| formula | space group | method | MLIP-relaxed volume (no DFT relaxation) [Å³/atom] | E<sub>f</sub> (MLIP energy and geometry, not DFT-relaxed) [eV atom⁻¹] | MLP-predicted formation energy with respect to competing phases for a structure relaxed by the MLP only, without DFT [meV/atom] | experimental value |
|---|---|---|---|---|---|---|
| TaNi<sub>2</sub>Pt<sub>2</sub> | C2/m, no. 12 | a learned potential, on a structure that the potential relaxed and DFT didn't | 13.64 | -0.462 | 80 | - |
| Li<sub>11</sub>N<sub>4</sub> | Pm, no. 6 | a learned potential, on a structure that the potential relaxed and DFT didn't | 8.89 | -0.361 | 78 | - |
| Ho<sub>4</sub>OsAl<sub>3</sub> | Im-3m, no. 229 | a learned potential, on a structure that the potential relaxed and DFT didn't | 21.39 | -0.373 | 104 | - |
| Fe<sub>2</sub>O<sub>3</sub> | C2/m, no. 12 | a learned potential, on a structure that the potential relaxed and DFT didn't | 10.88 | -1.708 | 45 | Fe2O3 (R-3c): volume 10.06 Å³/atom (diffraction), formation enthalpy -825.5 kJ/mol (298 K) |
| BaY2TiO6 | P21 | a learned potential, on a structure that the potential relaxed and DFT didn't | 13.30 | -3.625 | 91 | - |
| LiCoGe | P4/nmm | a learned potential, on a structure that the potential relaxed and DFT didn't | 14.67 | -0.289 | -5 | - |
| Cs<sub>3</sub>Ru<sub>4</sub>P<sub>5</sub> | Im-3m, no. 229 | a learned potential, on a structure that the potential relaxed and DFT didn't | 23.71 | -0.501 | 94 | - |
| Li<sub>2</sub>Ca<sub>5</sub>B<sub>2</sub>N<sub>6</sub> | P2/m, no. 10 | a learned potential, on a structure that the potential relaxed and DFT didn't | 13.54 | -1.022 | 61 | - |
| CsCuH<sub>2</sub> | I4/mcm, no. 140 | a learned potential, on a structure that the potential relaxed and DFT didn't | 20.94 | -0.067 | 72 | - |
| Ba<sub>4</sub>Mn<sub>2</sub>SeS<sub>5</sub> | C222<sub>1</sub>, no. 20 | a learned potential, on a structure that the potential relaxed and DFT didn't | 28.17 | -1.974 | 55 | - |
| KLaAlF<sub>7</sub> | P2<sub>1</sub>, no. 4 | a learned potential, on a structure that the potential relaxed and DFT didn't | 13.53 | -3.992 | 23 | - |
| LiSi2BN4 | Pc | a learned potential, on a structure that the potential relaxed and DFT didn't | 8.28 | -1.140 | 166 | - |
| Na<sub>2</sub>Bi<sub>4</sub>Ni<sub>2</sub>O<sub>11</sub> | P-1, no. 2 | a learned potential, on a structure that the potential relaxed and DFT didn't | 14.15 | -1.049 | 199 | - |
| Pr<sub>2</sub>Al<sub>2</sub>C<sub>3</sub> | Pnnm, no. 58 | a learned potential, on a structure that the potential relaxed and DFT didn't | 15.59 | -0.236 | 137 | - |
| K<sub>3</sub>FeF<sub>5</sub> | P6<sub>3</sub>/mcm, no. 193 | a learned potential, on a structure that the potential relaxed and DFT didn't | 15.39 | -2.748 | 101 | - |
| Pd<sub>6</sub>In<sub>5</sub> | P3m1, no. 156 | a learned potential, on a structure that the potential relaxed and DFT didn't | 17.50 | -0.556 | 78 | - |
| SrGeVO<sub>5</sub> | Cc, no. 9 | a learned potential, on a structure that the potential relaxed and DFT didn't | 12.50 | -2.650 | -12 | - |
| Na<sub>8</sub>SnO<sub>6</sub> | R-3, no. 148 | a learned potential, on a structure that the potential relaxed and DFT didn't | 12.49 | -1.595 | 62 | - |
| CaMnGe | Imm2, no. 44 | a learned potential, on a structure that the potential relaxed and DFT didn't | 22.67 | -0.304 | 151 | CaMnGe (P4/nmm): volume 21.53 Å³/atom (diffraction) |
| Mg<sub>2</sub>GeVO<sub>6</sub> | R3, no. 146 | a learned potential, on a structure that the potential relaxed and DFT didn't | 9.73 | -2.606 | 54 | - |
| CsCoMnTe<sub>2</sub> | I-4m2, no. 119 | a learned potential, on a structure that the potential relaxed and DFT didn't | 29.55 | -0.613 | 114 | - |
| NaBTeO<sub>5</sub> | C2/m, no. 12 | a learned potential, on a structure that the potential relaxed and DFT didn't | 10.40 | -1.743 | 94 | - |
| Cs<sub>8</sub>Ni<sub>5</sub>F<sub>26</sub> | I4/m, no. 87 | a learned potential, on a structure that the potential relaxed and DFT didn't | 23.34 | -2.266 | 94 | - |
| MgO | Fm-3m | a learned potential, on a structure that the potential relaxed and DFT didn't | 9.16 | -3.124 | -1609 | volume 9.34 Å³/atom (diffraction), formation enthalpy -601.7 kJ/mol (298 K, coarse-crystalline) |
| NiRh3Al3 | R-3 | a learned potential, on a structure that the potential relaxed and DFT didn't | 12.77 | -0.932 | 46 | - |
| Li<sub>3</sub>AlSiO<sub>5</sub> | C2/m, no. 12 | a learned potential, on a structure that the potential relaxed and DFT didn't | 7.61 | -2.910 | 73 | Li3AlSiO5 (Pna21): volume 9.91 Å³/atom (296 K, diffraction) |
| La2PtN2 | I4/mmm | a learned potential, on a structure that the potential relaxed and DFT didn't | 17.55 | -1.314 | -97 | - |
| BiC6F3 | P1 | a learned potential, on a structure that the potential relaxed and DFT didn't | 11.42 | -0.914 | 36 | - |
| Li<sub>2</sub>VPO<sub>4</sub>F<sub>2</sub> | C2, no. 5 | a learned potential, on a structure that the potential relaxed and DFT didn't | 9.67 | -2.851 | 11 | - |
| Mg2NiRu3Sb2 | P-4m2 | a learned potential, on a structure that the potential relaxed and DFT didn't | 14.94 | -0.253 | 57 | - |
| IrTa<sub>3</sub>S<sub>6</sub> | P6<sub>3</sub>22, no. 182 | a learned potential, on a structure that the potential relaxed and DFT didn't | 17.61 | -0.903 | 202 | - |
| SrY<sub>2</sub>TiO<sub>6</sub> | Pc, no. 7 | a learned potential, on a structure that the potential relaxed and DFT didn't | 12.86 | -3.648 | 83 | - |